Simulation summary

We ran DFT-r2SCAN on NiAl2 (P-62m) and found that its phonon-limited in-plane resistivity ρab at 300 K is 16.79 micro-ohm cm, its phonon-limited resistivity along the c axis at 300 K is 18.82 micro-ohm cm, its electron-phonon mass enhancement parameter λ is 0.362 and its average distance an electron travels between collisions at 300 K is 10.31 nm.

When SrO3 (Aea2) is calculated with DFT-r2SCAN, the calculated Eg^dir is 2.884 eV.

We ran r²SCAN+SOC on Sn4Se3Te (Cmmm) and found that its enthalpy of formation is -0.4 eV/atom.

We ran DFT-HSE06 on Zn6SeSTe4 (I222) (-0.8% biaxial strain in the (010) plane) and found that its calculated Eg^dir is 1.328 eV, its ΔE vs. the undeformed cell is 1.057 meV/atom and its average in-plane normal stress (+ tensile, − compressive) is -0.898 GPa.

We ran DFT-HSE06 on GaAl3N2As2 (Cmm2) and found that its DOS within ~0.4 eV of EF is 0.109 states/eV per atom.

When MoN2 (P-6m2) (at 10 GPa) is calculated with DFT-PBEsol (remark: without LO-TO splitting), the highest-frequency Γ mode without LO–TO splitting is 1153 cm⁻¹.

We ran DFT-HSE06 on BAl2P2As (P3m1) and found that its calculated Eg^dir is 1.414 eV and its harmonic average of the effective mass of holes over crystal directions is 0.319 m0.

When Fr2KScBr2Cl4 (I4/mmm) is calculated with DFT-PBEsol (remark: without LO-TO splitting), the highest-frequency Γ mode without LO–TO splitting is 303 cm⁻¹.

When HgMoO4 (C2/c) (-1.2% biaxial strain in the (100) plane) is calculated with DFT-HSE06, the calculated Eg^dir is 3.789 eV.

When NaRuO3 (P21/m) is calculated with DFT-PBEsol, the atomic volume is 12 Å3/atom.

We ran DFT-PBEsol on MgZn4S4Se (R3m) and found that its elastic stiffness constant C13 is 42.53 GPa, its elastic stiffness constant C33 is 132.4 GPa, its elastic stiffness constant C44 is 21.52 GPa, its polycrystalline Poisson's ratio ν (Hill average) is 0.325, its longitudinal wave velocity of the polycrystalline aggregate is 5.177 km/s and its aggregate shear-wave velocity VS is 2.639 km/s.

We ran DFT-r2SCAN on BaAgO2 (Cmcm) and found that its enthalpy of formation is -1.4 eV/atom.

When GeS2 (I-42d) is calculated with MACE-MPA-0 (machine-learned potential) (remark: without LO-TO splitting), the highest-frequency Γ mode without LO–TO splitting is 351 cm⁻¹.

When Ga4P3Sb (Amm2) is calculated with DFT-PBEsol (remark: without LO-TO splitting), the highest-frequency Γ mode without LO–TO splitting is 356 cm⁻¹.

When Rb3K2I5 (Immm) is calculated with HSEsol, the calculated VBM–CBM gap is 4.0 eV.

We ran DFT-PBEsol on SrFeOsO6 (P312) (remark: doubtful) and found that its atomic volume is 13 Å3/atom.

When 1T-NbSe2 (P-3m1) (at 4 GPa) is calculated with r²SCAN+D3(BJ), the lowest zone-centre optic mode frequency (negative when imaginary) is 160.3 cm⁻¹.

Experimentally, unstrained AgBiS2 (cubic distorted rocksalt, Fm-3m) has an optical gap of 0.9 eV (bulk). We ran DFT-HSE06 on AgBiS2 (P-4m2) (on the lattice of AgInS2) and found that its calculated VBM–CBM gap is 0.8 eV.

When ZnInAlSe4 (I-4) is calculated with DFT (LDA) (remark: doubtful: it includes the strain energy of another functional's geometry), the enthalpy of formation is -0.7 eV/atom.

When Pb5Sb2OTe (P4/mmm) is calculated with DFT-PBEsol, the bulk modulus is 51 GPa.

When ScZn2SbS3O3 (P1) is calculated with DFT-PBEsol (remark: doubtful), the ⟨ε∞⟩ is 7.644 and the long-wavelength index of refraction (isotropic average) is 2.765.

When PtSe2 (R-3m) is calculated with DFT-r2SCAN, the calculated Eg^dir is 0.924 eV.

When YNbSe4 (C2/c) is calculated with PBEsol+DMFT, the calculated VBM–CBM gap is 0.0 eV.

We ran DFT-HSE06 on CaTiSb2 (R3m) (remark: without LO-TO splitting) and found that its highest-frequency Γ mode without LO–TO splitting is 241 cm⁻¹.

When gudmundite (FeSbS) is calculated with DD-r²SCANH, the calculated Eg^dir is 1.167 eV.

We ran DFT-PBEsol on Ti3MoCN (Imm2) and found that its longitudinal wave velocity of the polycrystalline aggregate is 7.605 km/s, its aggregate shear-wave velocity VS is 4.247 km/s and its θD from elastic constants is 606.0 K.

We ran DFT-r2SCAN on Ta5Cr (P4/mmm) and found that its DOS within ~0.2 eV of EF is 1.199 states/eV per atom.

When FeRhF6 (R-3) is calculated with BLYP, the maximum local spin moment is 4.023 μB.

When CdMgZnSSe2 (Cc) is calculated with DFT-PBEsol, the ε(0) is 9.

When V2Ru3 (I4/mmm) is calculated with DFT-PBEsol, the lowest zone-centre optic mode frequency (negative when imaginary) is 91.76 cm⁻¹.

We ran DFT-PBEsol on HfPtAu2 (P4/mmm) and found that its DOS within ~0.2 eV of EF is 0.967 states/eV per atom and its mean carrier speed at the Fermi energy is 3.035 10⁵ m/s.

Experimentally, Ti2N (I41/amd) has a volume of 12.58 Å³/atom (diffraction). We ran BEEF-vdW on Ti2N (P-3m1) and found that its atomic volume is 12 Å3/atom.